Computed values

tetragonal Ta₂Nb₂Co (No. 139); r²SCAN; lattice constant a 3.209 Å; lattice constant c 15.86 Å; density 12.33 g/cm³; mean distance to the nearest neighbour 2.733 Å; mean distance from Co to its 8 nearest neighbours 2.698 Å
tetragonal TiSiO₄ (No. 82), (001) in-plane biaxial strain of -1.5%; GGA-PBEsol; lattice constant a 5.495 Å
monoclinic Se (No. 5); GGA-PBEsol; lattice constant a 6.976 Å; lattice constant b 4.031 Å; lattice constant c 5.130 Å; density 5.454 g/cm³; mean distance to the nearest neighbour 2.442 Å; mean distance from Se to its 2 nearest neighbours 2.442 Å [experiment: Se (grey, P3121): density 4810 kg/m³]
hexagonal Be (No. 194); r²SCAN; lattice constant a 2.260 Å; lattice constant c 3.577 Å; density 1.891 g/cm³; mean distance to the nearest neighbour 2.214 Å; mean distance from Be to its 12 nearest neighbours 2.237 Å [experiment: a = 2.286, c = 3.585 Å (A3 (hexagonal close-packed), 298 K), density 1.85 g/cm³ (α)]
tetragonal NaPdPS₄ (No. 140); r²SCAN; lattice constant a 7.350 Å; lattice constant c 12.36 Å; density 2.871 g/cm³; mean distance to the nearest neighbour 2.245 Å; mean distance from Pd to its 4 nearest neighbours 2.341 Å [experiment: a = 7.307, c = 12.231 Å (X-ray diffraction)]
cubic CsSrIrH₆ (No. 216); r²SCAN; lattice constant a 8.186 Å; density 5.072 g/cm³; mean distance to the nearest neighbour 1.954 Å
hexagonal YPt (No. 194); GGA-PBEsol; lattice constant a 4.353 Å; lattice constant c 5.573 Å; density 10.31 g/cm³; mean distance to the nearest neighbour 2.830 Å
monoclinic Ba₂V₃O₉ (No. 4), under uniaxial strain of +1.5% in the [001] direction; r²SCAN; lattice constant a 8.388 Å; lattice constant b 5.846 Å; lattice constant c 9.493 Å; density 4.502 g/cm³; mean distance to the nearest neighbour 1.837 Å; shortest distance from V to its first shell of neighbours 1.651 Å [experiment: Ba2V3O9 (P21): a = 8.117, b = 5.97, c = 9.29 Å (single crystal, single-crystal diffraction, on the paper's own axes)]
orthorhombic Hf₂PdSi₂ (No. 71); r²SCAN; lattice constant a 3.792 Å; lattice constant b 5.371 Å; lattice constant c 8.089 Å; density 10.47 g/cm³; mean distance to the nearest neighbour 2.534 Å
Nb3Sb (Pm-3n); r²SCAN; lattice constant a 5.278 Å; density 9.046 g/cm³; mean distance to the nearest neighbour 2.717 Å; shortest distance from Nb to its first shell of neighbours 2.639 Å; longest distance from Nb to its first shell of neighbours 3.232 Å [experiment: a = 5.262 Å (A15), density 9.126 g/cm³ (β-W)]
In2Ga2AlN5 (R3m); r²SCAN; lattice constant a 3.297 Å; lattice constant c 40.83 Å; density 6.040 g/cm³; mean distance to the nearest neighbour 1.959 Å
scheelite-type BaMoO₄ (No. 88); r²SCAN; lattice constant a 5.616 Å; lattice constant c 12.76 Å; density 4.908 g/cm³; mean distance to the nearest neighbour 1.935 Å; shortest distance from Mo to its first shell of neighbours 1.772 Å; longest distance from Mo to its first shell of neighbours 1.772 Å [experiment: a = 5.572, c = 12.8 Å (tetragonal, ball-milled 5 h at 500 rpm, 24 nm crystallites, powder XRD), density 4.975 g/cm³ (298 K)]
1T-HfSe2 (P-3m1), -1.6% uniaxial strain along [1-100]; HSE06+D3; lattice constant a 3.695 Å; lattice constant c 6.348 Å; density 7.372 g/cm³; mean distance to the nearest neighbour 2.646 Å; shortest distance from Se to its first shell of neighbours 2.646 Å; longest distance from Se to its first shell of neighbours 2.659 Å [experiment: unstrained HfSe2 (CdI2 type, P-3m1): a = 3.748 Å; unstrained HfSe2 (P-3m1): density 7.46 g/cm³]
monoclinic Au₄H₄SeS₃ (No. 8), (100) in-plane biaxial strain of -1.6%; r2SCAN+D3(BJ); lattice constant a 12.13 Å; lattice constant b 6.911 Å; lattice constant c 6.106 Å; density 7.233 g/cm³; mean distance to the nearest neighbour 1.695 Å; shortest distance from Au to its first shell of neighbours 2.308 Å
rhombohedral HgHfCl₆ (No. 148), under uniaxial strain of +1.5% in the [0001] direction; r²SCAN; lattice constant a 6.340 Å; lattice constant c 17.79 Å; density 4.759 g/cm³; mean distance to the nearest neighbour 2.488 Å; shortest distance from Cl to its first shell of neighbours 2.459 Å; longest distance from Cl to its first shell of neighbours 2.693 Å
monoclinic Pb₂ZrTiO₆ (No. 8), (010) in-plane biaxial strain of -1.5%; HSE; lattice constant a 5.884 Å; lattice constant b 5.853 Å; lattice constant c 7.836 Å; density 7.993 g/cm³; mean distance to the nearest neighbour 1.999 Å; shortest distance from Ti to its first shell of neighbours 1.815 Å
Li2ZnSiSe2S2 (C2); GGA-PBEsol (remark: doubtful); lattice constant a 8.028 Å; mean distance from the Li site to its 4 nearest neighbours 2.482 Å
rhombohedral TaIrCoAl (No. 160); r²SCAN; lattice constant a 4.328 Å; lattice constant c 10.59 Å; density 13.31 g/cm³; mean distance to the nearest neighbour 2.647 Å; shortest distance from Ir to its first shell of neighbours 2.646 Å; longest distance from Ir to its first shell of neighbours 2.650 Å
V2MoAl (Immm); GGA-PBEsol; lattice constant a 4.278 Å; lattice constant b 4.280 Å; lattice constant c 6.075 Å; density 6.713 g/cm³; mean distance to the nearest neighbour 2.622 Å; mean distance from Al to its 8 nearest neighbours 2.624 Å
Tl2HSBr (P21/m), -2% uniaxial strain along [100]; r²SCAN; lattice constant a 6.469 Å; lattice constant b 4.699 Å; lattice constant c 9.358 Å; density 6.432 g/cm³; mean distance to the nearest neighbour 2.393 Å; shortest distance from Tl to its first shell of neighbours 3.098 Å
monoclinic CaZnP (No. 12), under uniaxial strain of +3% in the [010] direction; HSE; lattice constant a 9.826 Å; lattice constant b 4.195 Å; lattice constant c 6.419 Å; density 3.484 g/cm³; mean distance to the nearest neighbour 2.638 Å; shortest distance from Ca to its first shell of neighbours 2.878 Å
monoclinic CdP₄ (No. 14); GGA-PBEsol; lattice constant a 5.233 Å; lattice constant b 5.118 Å; lattice constant c 7.600 Å; density 3.905 g/cm³; mean distance to the nearest neighbour 2.270 Å; β of the conventional cell 99.17 ° [experiment: a = 5.27, b = 5.19, c = 7.66 Å (X-ray diffraction, on the paper's own axes), density 3.9 g/cm³ (monoclinic)]
tetragonal ZrTa₂Al₄ (No. 139); r²SCAN; lattice constant a 6.720 Å; lattice constant c 5.399 Å; density 7.642 g/cm³; mean distance to the nearest neighbour 2.683 Å
monoclinic RbKAs₂F₈ (No. 5); r²SCAN; lattice constant a 12.05 Å; lattice constant b 4.607 Å; density 3.307 g/cm³; mean distance to the nearest neighbour 1.991 Å; β of the conventional cell 105.6 °